Computed values

compound	space group	case	observed	theory	remark	magnetization M [μB/atom]
tetragonal Ba3Ni2O6	I4/mmm	-2.4% equibiaxial strain in (100)	-	LDA	-	0.09
cubic Au3V	Pm-3m	-	-	LDA	-	0.83
cubic Mn4ScTi	F-43m	parallel (FM) spin order	-	BLYP	-	0.37
Cr2PdTe6	P-31m	-	-	HSE06	-	0.60
orthorhombic CoFe3Hf4	Pmmm	-	-	mBEEF	-	0.18
SmCoSi	P4/nmm	at 9 GPa	-	LDA	-	1.93
monoclinic IrNi5	C2/m	-	-	r2SCAN	-	0.79
orthorhombic Al2CoCrPt2Ti2	F222	-	-	PBEsol	-	0.08
Y2CoCu	P4/mmm	-	-	LDA (VWN)	not the ground state	0.12
tetragonal CrPbRh2	I4/mmm	using the CrRh2Sn cell parameters	-	rSCAN	-	0.00
tetragonal Co2InMnN	P4/mmm	uniaxial [001] strain of +0.8%	-	r2SCAN	-	1.05
tetragonal Co5CuNi	I4mm	-	-	r2SCAN	-	1.39
Ti2ZrMoS8	P2/m	-1.5% uniaxial strain along [100]	-	r²SCAN+rVV10	-	0.14
rhombohedral Mg2Ni9Sc	R-3m	(0001) plane strained biaxially by +2%, remaining dimensions unchanged	-	PBEsol	-	0.16
Mn2Pt5Co	P3m1	-	-	r2SCAN	-	1.37
V2ZrCo3	P4/mmm	-	-	LDA	-	0.22
rhombohedral Co4NiRuTi2	R-3m	-	-	PBEsol	-	0.58
hexagonal B2PuRu3	P6/mmm	-	-	MS-PBEl	-	0.67
orthorhombic Ag14CoIr	Cmmm	-	-	HSE06	-	0.13
tetragonal AsFePdPt4	P4/mmm	-	-	r2SCAN	-	0.00
tetragonal CsO4Rb2Rh	I-4m2	uniaxial [001] strain of -3%	-	WC	-	0.25
α-Fe2O3	-	pressure: 10 GPa	Fe2O3 (α (hematite), R-3c) at ambient pressure: saturation moment per atom = 0.002 μB (in a saturating field, along perpendicular to [111], weak ferromagnetic moment of canted antiferromagnet)	HSE12s	doubtful: the result may owe much to the strain of another method's geometry	0.40
rhombohedral Cl6CuLi3	R3	-	-	PBEsol+U+D3(BJ)	-	0.20
rhombohedral Cl6In2RbTi	R3	+0.75% equibiaxial strain in (0001)	-	MS-B86bl	-	0.10
cubic Fe4PdPt	F-43m	+2% uniaxial deformation along [001], cell otherwise fixed	-	r²SCAN+rVV10	-	2.00
CrCo2Ge	P4/mmm	at 4 GPa	-	r2SCAN	-	1.00
rhombohedral Ca3NiO6V	R-3c	-	-	PBEsol	doubtful	0.09
hexagonal Mn5Ni	P6_3/mmc	-	-	PBEsol	-	0.71
tetragonal BCo2	I4/mcm	uniaxial [110] strain of -1%	BCo2 (I4/mcm): net moment = 0.54 μB/atom (at a low temperature, by magnetometry, on a single crystal)	r2SCAN	-	0.89
orthorhombic Fe3O5Sr2	Cmmm	spins antiparallel between neighbouring (100) planes	-	r2SCAN	-	0.00
tetragonal Mn2PtSc3	P4/mmm	-	-	HSE06	-	1.27
cubic CrCs2F6Tl	Fm-3m	-	-	r2SCAN	-	0.30